First-principles data

[PBE+U] EuTl4Te3 (space group I4/mcm): formation energy = -0.80 eV per atom
[r²SCAN] ordered Hf0.25Ti0.75Si0.75Ge0.25 (space group Pm): density of states within about 0.2 eV of the Fermi level = 0.275 states/eV per atom
[GGA-PBEsol] PdPtGeSi (space group Pm): mean distance from the Pt site to its 10 nearest neighbours = 2.700 Å
[HSE06@PBE] quartz-type AlAsO4, on the lattice of GaAsO4: calculated band gap = 5.90 eV
[GGA-PBE] Ta2VMoP4 (space group Pm), +2% uniaxial strain along [010]: longest distance from P to its first shell of neighbours = 3.001 Å, mean transverse strain = -0.430 %
[optB86b-vdW] Ta3V7Ge6 (space group P-62m) (remark: doubtful: it includes the strain energy of another functional's geometry): formation energy = -0.35 eV per atom
[MACE-MPA-0 (machine-learned potential)] ordered Ba0.5Ca0.5SnO3 (space group P4/mmm), -2.4% biaxial strain in the (001) plane: volume = 13.6 Å³ per atom
[r²SCAN] LaBiAl2O6 (space group P4/mmm): volume = 10.7 Å³ per atom
[GGA-PBEsol] Ca2NCl (space group R-3m): lattice constant a = 3.614 Å, lattice constant c = 19.58 Å, density = 2.916 g/cm³, mean distance to the nearest neighbour = 2.543 Å, shortest distance from Cl to its first shell of neighbours = 2.921 Å, longest distance from Cl to its first shell of neighbours = 2.921 Å [experiment: a = 3.666, c = 19.711 Å]
[LDA] ordered In0.75Ga0.25P (space group P-43m): calculated smallest direct gap = 0.800 eV [experiment: In0.75Ga0.25P (P63mc): band gap = 1.6 eV (nanostructure, 10 K, photoluminescence assigned to band-to-band emission)]
[SevenNet-l3i5 (machine-learned potential)] InPO4 (space group P3121): volume = 14.9 Å³ per atom [experiment: InPO4 (Cmcm): volume = 11.75 Å³/atom (diffraction)]
[GGA-PBE] MnFePtNi9 (space group P4mm), +2% biaxial strain in the (110) plane: net magnetic moment = 1.01 μB per atom
[GGA-PBEsol] Rb2Au2Ti2PN3 (space group Fmm2): lattice constant a = 6.513 Å, lattice constant b = 8.788 Å, lattice constant c = 16.48 Å, density = 5.167 g/cm³, mean distance to the nearest neighbour = 2.145 Å
[r²SCAN+D3(BJ)] Zr3Se5Te (space group P3m1) (remark: doubtful): volume = 26.4 Å³ per atom
[PW91] FeCo3PdNi3 (space group P-4m2), +2.4% uniaxial strain along [001], other dimensions held: net magnetic moment = 1.22 μB per atom
[GLLB-SC] ScCu2InO4 (space group C2/m): calculated band gap = 2.75 eV